First-principles data

Calculations on wurtzite BP (at 4 GPa) with GFN1-xTB (tight binding) yield a hole effective mass mh* harmonically averaged over directions of 0.299 m_e. Calculations on sphalerite-type CdSe with LDA yield a hole effective mass mh* harmonically averaged over directions of 0.133 m_e. Experimentally, CdSe (P63mc) has a hole mass of 0.6 m_e (density-of-states). Calculations on ScAuC (P6_3mc, No. 186) with r2SCAN yield a hole effective mass mh* harmonically averaged over directions of 0.385 m_e. Calculations on rock-salt BaTe (Fm-3m) (-1.5% uniaxial strain along [110]) with WC yield a hole effective mass mh* harmonically averaged over directions of 0.367 m_e. With PBEsol, we obtain for B6P (R-3m) a hole effective mass mh* harmonically averaged over directions of 0.715 m_e. With LDA, we obtain for Al3PAs2 (I-4m2, No. 119) a hole effective mass mh* harmonically averaged over directions of 0.272 m_e, a shear modulus (VRH average) of 43.66 GPa, a Young's modulus E in the Hill approximation of 110.8 GPa, a c11 of 147.0 GPa and a c12 of 32.36 GPa. With PBEsol, we obtain for zinc-blende AlP (F-43m, No. 216) (+2.4% uniaxial strain along [001]) a hole effective mass mh* harmonically averaged over directions of 0.339 m_e, a shear modulus (VRH average) of 45.77 GPa, a Young's modulus E in the Hill approximation of 116.2 GPa, a strain energy Es of 3.140 meV/atom and a longitudinal stress in uniaxial tension (+) or compression (−) of 2.119 GPa. With LDA, we obtain for ZnGeN2 (R-3m, No. 166) a hole effective mass mh* harmonically averaged over directions of 0.627 m_e. Calculations on zinc-blende InP (F-43m) (+3% uniaxial strain along [001], other dimensions held) with SCAN yield a hole effective mass mh* harmonically averaged over directions of 0.135 m_e, a strain energy Es of 6.219 meV/atom and a longitudinal stress in uniaxial tension (+) or compression (−) of 2.957 GPa. Experiment gives unstrained InP (F-43m) a hole mass of 0.56 m_e (300 K). With PBEsol, we obtain for MgGeO2 (R-3m, No. 166) (on the lattice of MgGeN2) a hole effective mass mh* harmonically averaged over directions of 0.515 m_e. Calculations on zinc-blende CdTe (-2% uniaxial strain along [111]) with PBEsol yield a hole effective mass mh* harmonically averaged over directions of 0.149 m_e, a strain energy Es of 2.342 meV/atom and a longitudinal stress in uniaxial tension (+) or compression (−) of -1.005 GPa. When unstrained CdTe (F-43m) is measured, the hole mass is 0.72 mₑ (of the heavy hole). Calculations on BeWO4 (F-43m, No. 216) with PBE (remark: doubtful) yield a hole effective mass mh* harmonically averaged over directions of 1.990 m_e. With PBEsol, we obtain for B3 ZnO a hole effective mass mh* harmonically averaged over directions of 0.346 m_e, a shear modulus (VRH average) of 38.84 GPa, a Young's modulus E in the Hill approximation of 107.1 GPa, a c11 of 171.9 GPa and a c12 of 134.4 GPa. When ZnO (P63mc) is measured, the shear modulus is 45.6 GPa (ceramic, pore-free) and the Young's modulus is 120 GPa (303 K). When ZnO (wurtzite, P63mc) is measured, the hole mass is 0.59 m_e. With rSCAN, we obtain for smithsonite (ZnCO3) a hole effective mass mh* harmonically averaged over directions of 1.675 m_e. Calculations on zinc-blende ZnS (F-43m) (+2% uniaxial strain along [110]) with r2SCAN yield a hole effective mass mh* harmonically averaged over directions of 0.402 m_e, a strain energy Es of 2.172 meV/atom and a longitudinal stress in uniaxial tension (+) or compression (−) of 1.876 GPa. Measurements on unstrained ZnS (zincblende, F-43m) find a hole mass of 0.59 m_e (300 K). With r2SCAN, we obtain for InB2N3 (P3m1, No. 156) a hole effective mass mh* harmonically averaged over directions of 0.596 m_e. With LDA+U, we obtain for ordered Sn0.5Si0.5O2 (I-4, No. 82) (remark: doubtful) a hole effective mass mh* harmonically averaged over directions of 4.553 m_e. With PBE+D4, we obtain for Cs3RbH4 (Pm-3m) a hole effective mass mh* harmonically averaged over directions of 0.637 m_e, a shear modulus (VRH average) of 8.26 GPa, a Young's modulus E in the Hill approximation of 19.60 GPa, a mixing enthalpy with respect to Fm-3m CsH and Fm-3m RbH of 9.638 meV/atom, a ν_VRH of 0.186 and a longitudinal acoustic velocity (polycrystalline average) of 2.538 km/s. Calculations on rock-salt SrS (Fm-3m, No. 225) (+3% shear strain between [001] and [110]) with PBE yield a hole effective mass mh* harmonically averaged over directions of 0.575 m_e, a strain energy Es of 2.117 meV/atom and a tangential stress of 0.805 GPa. Calculations on La2O2Se (P-3m1, No. 164) (+0.75% uniaxial strain along [0001]) with PBEsol yield a hole effective mass mh* harmonically averaged over directions of 0.926 m_e, a strain energy Es of 0.412 meV/atom and a longitudinal stress in uniaxial tension (+) or compression (−) of 0.958 GPa. With PBE, we obtain for Al6PN5 (P31m, No. 157) (remark: doubtful) a hole effective mass mh* harmonically averaged over directions of 0.784 m_e. Calculations on ordered Mg0.5Zn0.5O (P-4m2, No. 115) (+1% biaxial strain in the (100) plane) with PBEsol yield a hole effective mass mh* harmonically averaged over directions of 0.797 m_e, a shear modulus (VRH average) of 42.84 GPa, a Young's modulus E in the Hill approximation of 115.5 GPa, a strain energy Es of 1.281 meV/atom and a half-trace of the in-plane stress tensor (compression negative) of 2.135 GPa. Calculations on ZnSiN2 (P3m1, No. 156) (-2% biaxial strain in the (0001) plane) with PBEsol yield a hole effective mass mh* harmonically averaged over directions of 0.664 m_e, a shear modulus (VRH average) of 98.92 GPa, a Young's modulus E in the Hill approximation of 256.2 GPa, a c11 of 356.8 GPa and a c12 of 147.7 GPa. Calculations on sphalerite ZnTe with revPBE+D3(BJ) yield a hole effective mass mh* harmonically averaged over directions of 0.202 m_e. When it is measured, the hole mass is 0.65 m_e (zincblende, 300 K). With PBEsol, we obtain for YPS4 (I-4, No. 82) a hole effective mass mh* harmonically averaged over directions of 0.564 m_e, a shear modulus (VRH average) of 17.02 GPa, a Young's modulus E in the Hill approximation of 43.02 GPa, a c11 of 67.65 GPa and a c12 of 15.00 GPa. Calculations on ordered Mg0.75Zn0.25O (Pm-3m, No. 221) (-3% biaxial strain in the (001) plane) with LDA (VWN) (remark: doubtful) yield a hole effective mass mh* harmonically averaged over directions of 0.835 m_e. Calculations on SrH2 (Fm-3m, No. 225) with PBE+D3(BJ) yield a hole effective mass mh* harmonically averaged over directions of 0.335 m_e. With PBE+D3(BJ), we obtain for Ga3BP4 (P-43m, No. 215) a hole effective mass mh* harmonically averaged over directions of 0.313 m_e. With r2SCAN, we obtain for Cs2AgSbCl6 double perovskite (+2.4% biaxial strain in the (111) plane) a hole effective mass mh* harmonically averaged over directions of 0.427 m_e, a strain energy Es of 3.820 meV/atom and a half-trace of the in-plane stress tensor (compression negative) of 0.900 GPa. Calculations on GaBP2 (P3m1, No. 156) with r2SCAN yield a hole effective mass mh* harmonically averaged over directions of 0.320 m_e. Calculations on wurtzite BN (+0.75% shear strain between [11-20] and [0001]) with PBEsol yield a hole effective mass mh* harmonically averaged over directions of 0.691 m_e, a strain energy Es of 0.346 meV/atom and a tangential stress of 2.498 GPa. Calculations on ZrSiC2 (P3m1, No. 156) (-1.2% uniaxial strain along [11-20]) with r2SCAN (remark: doubtful) yield a hole effective mass mh* harmonically averaged over directions of 0.368 m_e.